| formula | symmetry | functional | computed band gap [eV] | expt. |
|---|---|---|---|---|
| Ca2Ga2Se2S3 | P-3m1 | HSE06 hybrid DFT | 1.8 | - |
| B3BiO6 | C2 | HSE06 hybrid DFT | 5.2 | band gap = 4.55 eV (single crystal) |
| K2Pt3Se6Sn | P-3m1 | HSE06 hybrid DFT | 2.0 | - |
| C2GaTa4 | Cmcm | r2SCAN meta-GGA | 0.0 | - |
| InO6Y3 | Ia-3 | DD-r2SCANH with spin-orbit coupling | 5.1 | Y1.5In0.5O3 (alloy, Ia-3): band gap = 4.7 eV (film, UV-vis transmission) |
| Ba2Cu2O3 | C2/m | r2SCAN meta-GGA | 2.2 | - |
| O12Rb2TiW3 | R-3m | r2SCAN meta-GGA | 2.9 | - |
| Nb5Ta2Ti5 | C2/m | r2SCAN meta-GGA | 0.0 | - |
| BaGdKMo3O12 | C2 | HSE06 hybrid DFT | 5.1 | - |
| InS3Sc | Cmc2_1 | DD-r2SCANH with spin-orbit coupling | 3.2 | - |
| Ga2SeSi | Pna2_1 | r2SCAN meta-GGA | 1.1 | - |
| Eu2H5Os | I4mm | r2SCAN meta-GGA | 0.0 | - |
| InO4V-V | - | HSE06 hybrid DFT | 3.1 | - |
| Zr2AuZn | Pmmn | r2SCAN meta-GGA | 0.0 | - |
| GeHf3O12Sr4 | P-1 | an optimally tuned hybrid with spin-orbit coupling | 6.6 | - |
| ordered Ga0.75Al0.25P | I-42m | evGW0 | 2.5 | - |